formula, space group, case, theory, remark, result, measured
ordered Hg0.5Zn0.5S, "P3m1, no. 156", +1% strain applied along the [11-20] axis, DFT (PBE), -, average strain perpendicular to the loading direction -0.306 %, -
stishovite (silica), -, -, DFT (PBE), -, computed band gap E_g 4.78 eV, "optical gap 8.75 eV (single crystal, 290 K, optical absorption threshold)"
Pb3S2Se, "P-3m1, no. 164", "-3% biaxial strain parallel to (0001), zero out-of-plane strain", HSE06 hybrid DFT, -, computed band gap E_g 0.20 eV, -
zinc-blende gallium arsenide, "F-43m, no. 216", shear strain of +6.75% between the [110] and [001] directions, DFT (PBEsol), -, lowest optical phonon frequency at Γ (imaginary shown as negative) 257.6 cm^-1, -
InGaSSe, -, two-dimensional crystal, revPBE, doubtful, CBM depth below vacuum 4.05 eV, -
B2 MgAg, Pm-3m, -, DFT (PBE), -, ρ 5.923 g cm⁻³; avg. NN distance r_NN 2.887 angstrom; unit cell dimension a 3.334 angstrom; mean bond length between the Ag site and its 8 nearest neighbours 2.887 angstrom, "density 6.033 g/cm³ (beta', single crystal, 300 K), a = 3.313 Å (295 K)"
LiAgF3, R3c, -, PET-MAD-S 1.6 (machine-learned potential), -, V/N 12.1 A^3/atom, -
ordered Ga0.875Al0.125P, "P3m1, no. 156", biaxially strained by -1% in the (0001) plane, DFT (PBEsol), -, V/N 19.8 A^3/atom, -
BAlSb2, "R3m, no. 160", biaxially strained by -1% in the (0001) plane, DFT (PBE), -, V/N 23.8 A^3/atom, -
Ni3SO6, "R3, no. 146", biaxially strained by +0.75% in the (0001) plane, HSE06 hybrid DFT, not the ground state, largest local spin magnetic moment μ_spin 1.711 Bohr magnetons, -
La2PtSi6, Amm2, -2.4% biaxial strain in the (001) plane, DFT (PBEsol), -, V/N 19.3 A^3/atom, -
GaScO3, Cm, -, DFT (PBEsol), doubtful, hole effective mass m_h* harmonically averaged over directions 2.071 mₑ, -
In2AlN2As, "Imm2, no. 44", using the In2GaN2As cell parameters, DFT (PBE), -, density of electronic states g(E) within roughly 0.2 eV on either side of the Fermi level 0.038 states/eV per atom, -
B2 LuAu, Pm-3m, -, DFT-LDA, -, density of electronic states g(E) within roughly 0.2 eV on either side of the Fermi level 0.487 states/eV per atom; average band velocity magnitude at E_F 7.065 10⁵ m/s, -
ordered Sr0.5Ca0.5, "Pm-3m, no. 221", -, DFT (PBEsol), -, ρ 2.332 g cm⁻³; avg. NN distance r_NN 3.894 angstrom; unit cell dimension a 4.497 angstrom; minimum distance from Ca to any other atom 3.894 angstrom, -
TaW, "P2/m, no. 10", +1% strain applied along the [100] axis, r2SCAN+SOC, -, density of electronic states g(E) within roughly 0.2 eV on either side of the Fermi level 0.753 states/eV per atom, -
RbKAl2F8, Cmmm, -, SevenNet-0 (machine-learned potential), without LO-TO splitting, highest-frequency Γ mode without LO–TO splitting 634 cm^-1, -
1T-platinum ditelluride, -, -, r2SCAN+rVV10, -, density of electronic states g(E) within roughly 0.2 eV on either side of the Fermi level 0.392 states/eV per atom, -
Cs2Ag2Br5I, "Fmm2, no. 42", -, PET-OMat-S (machine-learned potential), -, lowest optical phonon frequency at Γ (imaginary shown as negative) 10.89 cm^-1, -
Ti2CuAl, "Pmmm, no. 47", -, PET-OMat-S (machine-learned potential), -, bulk modulus K 114 GPa, -
InAlPAs, "Pmm2, no. 25", biaxially strained by +0.75% in the (001) plane, DFT (PBEsol), -, first-shell As bond distance (max.) 2.605 angstrom; out-of-plane strain ε_⊥ for the (001) orientation -0.834 %, -
GePb2C2Sn, P3m1, -, DFT (PBE), -, V/N 22.9 A^3/atom, -
Sn3S4Se2, "Cm, no. 8", "-2.25% biaxial strain parallel to (001), zero out-of-plane strain", PBE+D3(BJ), doubtful, m_e* 0.31 mₑ, -
β-thallium, -, -, DFT (PBE), doubtful, density of electronic states g(E) within roughly 0.2 eV on either side of the Fermi level 0.481 states/eV per atom, -